| Crystal | Symmetry | System | Method | Remark | Result | experimental value |
|---|---|---|---|---|---|---|
| GeSn<sub>3</sub>O<sub>8</sub> | P2/m | - | PBEsol+U | - | hole mass (harmonic mean over directions) 1.409 m_e | - |
| thorium germanate | I4<sub>1</sub>/a | under biaxial strain of -0.75% in the (001) plane | PBEsol | - | mean electron effective mass 0.57 electron masses | - |
| palladium cobalt silicide (PdCoSi<sub>4</sub>) | P4/mmm | under biaxial strain of +0.75% in the (001) plane | PBEsol | - | volume 14.0 Å³ per atom | - |
| tantalum pentoxide | Pmmn | - | PBE | - | energy relative to the Pmm2 structure -43.75 meV/atom | - |
| Er2NiGa12 | P4/nbm | - | PBE | - | formation energy -0.34 eV per atom | - |
| In-Al compound In<sub>2</sub>Al<sub>5</sub> | R-3m | +2.4% uniaxial deformation along [11-20], cell otherwise fixed | PET-OMAD-S (machine-learned potential) | - | energy relative to the unstrained cell 2.566 meV/atom; uniaxial stress, positive in tension 1.681 GPa | - |
| Re4Se3Te5 | Pm | - | rev-vdW-DF2 | - | density of states within about 0.4 eV of the Fermi level 0.324 states/eV per atom | - |
| thortveitite-type indium germanate | - | -1% uniaxial strain parallel to [001] | PBEsol | - | lattice constant a 6.676 Å; lattice constant b 8.908 Å; lattice constant c 4.911 Å; density 5.662 g/cm³; mean distance to the nearest neighbour 1.822 Å; shortest distance from Ge to its first shell of neighbours 1.732 Å | In2Ge2O7 (C2/m): a = 6.647, b = 8.773, c = 4.918 Å (300 K, X-ray diffraction, on the paper's own axes) |
| ZnGeO<sub>2</sub> | Cmc2<sub>1</sub> | - | rev-vdW-DF2 | - | hole mass (harmonic mean over directions) 0.724 m_e | - |
| Sn<sub>3</sub>Si<sub>2</sub>GeO<sub>12</sub> | P2 | under 10 GPa | r²SCAN | - | mean electron effective mass 0.34 electron masses | - |
| NbWS<sub>2</sub>Se<sub>2</sub> | P3m1 | - | PBE | - | density of states within about 0.2 eV of the Fermi level 0.469 states/eV per atom | - |
| W<sub>4</sub>S<sub>3</sub>Se<sub>5</sub> | P3m1 | - | LDA | - | volume 18.5 Å³ per atom | - |
| scandium indium nitride (ScInN<sub>2</sub>) | P3m1 | under biaxial strain of +1.2% in the (0001) plane | HSE06 | - | computed smallest direct gap 2.314 eV | - |
| B2 RuSc | Pm-3m | - | PET-OMAD-S (machine-learned potential) | - | volume 15.8 Å³ per atom | volume 16.43 Å³/atom (diffraction) |
| niobium molybdenum sulfide (NbMoS<sub>3</sub>) | P2<sub>1</sub>/m | applied [001]–[010] shear of +0.75% | WC | - | density of states within about 0.2 eV of the Fermi level 0.353 states/eV per atom | - |
| Li-Cd-Ag-Sn compound Li<sub>5</sub>CdAg<sub>6</sub>Sn<sub>4</sub> | Fmm2 | - | PBE | - | volume 18.9 Å³ per atom | - |
| Nb-W-Mo compound Nb<sub>2</sub>WMo | P2/m | under biaxial strain of -3.6% in the (100) plane | LDA | - | density of states within about 0.2 eV of the Fermi level 0.577 states/eV per atom; mean Fermi velocity 6.827 10⁵ m/s; energy relative to the unstrained cell 38.61 meV/atom; mean in-plane stress, positive in tension -11.23 GPa | - |
| titanium nitride | - | keeping the ZrN lattice | PBE | - | bulk modulus 82 GPa | unstrained TiN (cubic, Fm-3m): bulk modulus 325 GPa |
| cubic perovskite lead metastannate | - | -1% uniaxial strain parallel to [001] | CHGNet 0.3.0 (machine-learned potential) | - | energy relative to the unstrained cell 0.848 meV/atom; uniaxial stress, positive in tension -1.931 GPa | - |
| Si<sub>5</sub>CGe<sub>4</sub> | R3m | -1% uniaxial strain parallel to [0001] | r²SCAN | - | lattice constant a 3.782 Å; lattice constant c 45.90 Å; density 3.881 g/cm³; mean distance to the nearest neighbour 2.242 Å; shortest distance from C to its first shell of neighbours 1.893 Å; longest distance from C to its first shell of neighbours 1.893 Å | - |
| Rb<sub>2</sub>ClBr | P4mm | - | HSEsol | - | computed smallest direct gap 5.233 eV | - |
| V-Fe-Al compound VFe<sub>2</sub>Al | Fm-3m | -3% uniaxial strain parallel to [001] | PBEsol | doubtful | density of states within about 0.2 eV of the Fermi level 0.106 states/eV per atom | - |
| Ga2Al3N5 | I-4m2 | at 6 GPa | PBE+D3 | - | computed smallest direct gap 3.007 eV | Ga2Al3N5 (alloy, P63mc): band gap 5.0 eV (film, 10 K, band-edge photoluminescence peak) |
| tantalum niobium germanide (TaNbGe<sub>4</sub>) | P2 | - | PET-MAD-S 1.6 (machine-learned potential) | without LO-TO splitting | highest zone-center phonon frequency 258 cm⁻¹ | - |
| Ga<sub>4</sub>Te<sub>2</sub>SeS | Pm | - | MACE-MPA-0+D3(BJ) (machine-learned potential) | - | formation energy -0.48 eV per atom | - |
| indium gallium phosphide (InGa<sub>3</sub>P<sub>4</sub>) | R3m | under biaxial strain of +3% in the (0001) plane | PBEsol | without LO-TO splitting | highest zone-center phonon frequency 366 cm⁻¹ | - |
| gold selenide (AuSe<sub>2</sub>) | Pnnm | - | PBEsol | doubtful: it relaxed to a cell whose proportions differ from the given one's by over 8% | volume 23.9 Å³ per atom | - |
| indium aluminum oxide (In<sub>3</sub>AlO<sub>6</sub>) | Cm | - | PBEsol | - | density 6.384 g/cm³; mean distance to the nearest neighbour 1.994 Å; lattice constant a 11.75 Å; lattice constant b 3.198 Å; lattice constant c 6.677 Å; β of the conventional cell 104.2 ° | - |
| Mn-Ni compound MnNi | P-6m2 | - | LDA | not the ground state; doubtful | lowest optical phonon at the zone centre (negative if imaginary) 192.9 cm⁻¹ | - |
| barium cadmium antimonide (BaCd<sub>2</sub>Sb<sub>2</sub>) | P-3m1 | - | PBE | - | formation energy -0.55 eV per atom | - |
| A-type yttrium oxide | - | - | PET-OMat-S (machine-learned potential) | - | elastic constant C44 73.08 GPa | - |
| Cu3Al | P4/mmm | - | EAM (force field) | - | volume 12.0 Å³ per atom | - |